First-principles data

GGA-PBE run on NbSiAs (Cmcm), (010) slab finished: workfunction = 4.96 eV
r²SCAN+rVV10 run on TiVRe2 (Fm-3m), (311) slab finished: workfunction = 4.12 eV
r²SCAN run on PdCd (P4/mmm), (100) slab finished: workfunction = 3.97 eV
GGA-PBE run on RhPb (P6/mmm), (10-10) slab finished: workfunction = 3.92 eV
r²SCAN run on Pt3CuB (Pm-3m), (100) slab finished: workfunction = 5.50 eV
r²SCAN run on OsPtSi (Pnma), (101) surface finished: workfunction = 5.07 eV
GGA-PBE run on Pt2Cu (I4/mmm), (103) slab finished: workfunction = 5.43 eV
r²SCAN+rVV10 run on beta-ZrNiH (Cmcm), (130) slab, spin-unpolarized finished: workfunction = 4.04 eV
r²SCAN+rVV10 run on LaRhSi (P4/nmm), (001) slab finished: workfunction = 2.57 eV
GGA-PBE run on Ni5S8 (R-3m), (0001) slab, spin-unpolarized finished: workfunction = 5.61 eV
r²SCAN+rVV10 run on CaThIr (Pnma), (201) slab finished: workfunction = 2.87 eV
r²SCAN run on LaMg2PdSi (I4/mmm), (001) slab finished: workfunction = 2.49 eV
r²SCAN+rVV10 run on BaGaSi (P-6m2), (11-20) surface finished: workfunction = 3.29 eV
r²SCAN+rVV10 run on ThAs2 (thorium diarsenide) (Pnma), (101) slab finished: workfunction = 3.66 eV
r²SCAN run on Hf2N (dihafnium nitride) (P-3m1), (01-12) slab finished: workfunction = 3.05 eV
GGA-PBE run on rhombohedral trinickel disulphide, (10-11) slab, spin-unpolarized finished: workfunction = 4.63 eV
GGA-PBE run on LaFeSi (P4/nmm), (001) slab, spin-unpolarized finished: workfunction = 2.35 eV; vs lab value: LaFeSi (P4/nmm): work function 3.2 eV (powder)
r²SCAN run on Mo5N6 (P63/mcm), (10-12) surface finished: workfunction = 4.33 eV
r²SCAN run on Zr2Si2AsTe (I4/mmm), (001) slab finished: workfunction = 4.92 eV
r²SCAN run on B2 TiBe, (110) slab finished: workfunction = 4.09 eV
GGA-PBE run on AlZrTe (Cmcm), (010) slab finished: workfunction = 4.79 eV
r²SCAN run on YPd2Si (Pnma), (110) slab finished: workfunction = 3.98 eV
GGA-PBE run on B2 PdCu, (110) slab finished: workfunction = 5.02 eV
r²SCAN+rVV10 run on β-molybdenum monoboride, (010) slab finished: workfunction = 4.68 eV
r²SCAN+rVV10 run on TiTa5S (P4/nmm), (001) slab finished: workfunction = 4.32 eV
r²SCAN run on Pt5Si2 (C2/c), (100) slab finished: workfunction = 5.05 eV
r²SCAN run on CaNiSi (Pnma), (101) slab, spin-unpolarized finished: workfunction = 2.36 eV
r²SCAN run on Pt5InP (P4/mmm), (112) surface finished: workfunction = 5.16 eV
r²SCAN+rVV10 run on ThP2 (Fm-3m), (311) surface finished: workfunction = 3.44 eV
r²SCAN run on Sr2ScRh3 (Immm), (001) slab finished: workfunction = 2.35 eV
r²SCAN+rVV10 run on Hf2RePd (Fm-3m), (211) slab finished: workfunction = 3.87 eV
r²SCAN run on AgCuO2 (P63/mmc), (10-10) slab finished: workfunction = 5.67 eV